Calculated properties

* Cd3SSeTe [Imm2]: GGA-PBE mean atomic volume 31 A^3/atom
* YScInN3 [Imm2]: GGA-PBEsol mean atomic volume 13 A^3/atom
* K6NbSbSe8 [R3]: GGA-PBEsol mean atomic volume 31 A^3/atom
* InGaSe2 [Cm]: PBE+D3(BJ) mean atomic volume 27 A^3/atom
* SnGeSb4Te8 [Cm]: PBE+D3(BJ) mean atomic volume 31 A^3/atom
* LiBiSb7InTe14 [Pm]: PBE+D3(BJ) mean atomic volume 31 A^3/atom
* V2TaNbO8 [Pmm2]: GGA-PBEsol mean atomic volume 18 A^3/atom
* TiSiS4 [P-4m2]: PET-MAD-S 1.6+D3(BJ) (machine-learned potential) mean atomic volume 22 A^3/atom
* ScTaB2 [Pmn21]: GGA-PBEsol mean atomic volume 12 A^3/atom
* AgSe [F-43m]: GGA-PBE mean atomic volume 27 A^3/atom
* 2H-ZnSe: PET-OMAD-S+D3(BJ) (machine-learned potential) mean atomic volume 22 A^3/atom [measured: volume = 22.39 Å³/atom (diffraction)]
* TaIrS4 [Pmn21]: PBE+D3(BJ) mean atomic volume 19 A^3/atom
* β-CuCl: GGA-PBE mean atomic volume 20 A^3/atom [measured: volume = 21.25 Å³/atom (diffraction)]
* beta-Sn3N4: GGA-PBEsol mean atomic volume 17 A^3/atom
* Zn2AsBr [R3m]: PET-OMAD-S (machine-learned potential) mean atomic volume 25 A^3/atom
* RhPt [R-3m]: GGA-PBEsol mean atomic volume 14 A^3/atom
* CoAgCu [I4mm]: MACE-MPA-0 (machine-learned potential) mean atomic volume 14 A^3/atom
* Cs7KF8 [Fm-3m]: PET-MAD-S 1.6+D3(BJ) (machine-learned potential) mean atomic volume 26 A^3/atom
* InGaPSb [P3m1]: MACE-MPA-0 (machine-learned potential) mean atomic volume 28 A^3/atom
* Zr2CN [P4/mmm]: AM05 mean atomic volume 12 A^3/atom
* Sn3PbSe2S2 [P4/mmm]: DFT-LDA mean atomic volume 25 A^3/atom
* Na3Sb [Immm]: PET-MAD-S 1.6 (machine-learned potential) mean atomic volume 26 A^3/atom [measured: Na3Sb (P63/mmc): volume = 29.48 Å³/atom (diffraction)]
* TaS2 [R-3m]: PBE+D3(BJ) mean atomic volume 19 A^3/atom [measured: TaS2 (Fmm2): volume = 35.06 Å³/atom (diffraction)]
* ZrTiC2 [P4/mmm]: GGA-PBE mean atomic volume 12 A^3/atom
* spinel Hf3N4: GGA-PBE mean atomic volume 13 A^3/atom [measured: Hf3N4 (I-43d): volume = 10.75 Å³/atom (diffraction)]
* HfSi3O8 [C2]: GGA-PBE mean atomic volume 18 A^3/atom
* LuF3 [P-3m1]: PET-OMat-S (machine-learned potential) mean atomic volume 14 A^3/atom
* Hf3NiSi4 [Pm]: DFT-LDA mean atomic volume 15 A^3/atom
* CsCl-type AlRu: r²SCAN mean atomic volume 13 A^3/atom [measured: volume = 13.39 Å³/atom (diffraction)]
* MgCdTe2 [I-42d]: GGA-PBEsol mean atomic volume 34 A^3/atom
* CsRbSnI6 [F-43m]: GGA-PBEsol mean atomic volume 42 A^3/atom
* Au [Fm-3m]: r²SCAN mean atomic volume 18 A^3/atom [measured: volume = 16.96 Å³/atom (diffraction)]